Computed values

PBE+D3(BJ) run on Bi4OSe4Te [Cm] finished: mass per unit volume = 7.621 g/cm^3, average nearest-neighbour interatomic distance = 2.739 Å, cell parameter a = 19.89 Å, unit-cell edge length b = 4.076 Å, lattice constant c = 7.022 Å, angle β between the conventional lattice vectors a and c = 97.47 °
GGA-PBEsol run on AlRbO2 [Fd-3m] finished: mass per unit volume = 3.687 g/cm^3, average nearest-neighbour interatomic distance = 2.140 Å, cell parameter a = 8.044 Å, average Rb-site bond length (20 nearest neighbors) = 3.394 Å [observed: a = 7.91 Å (diffraction)]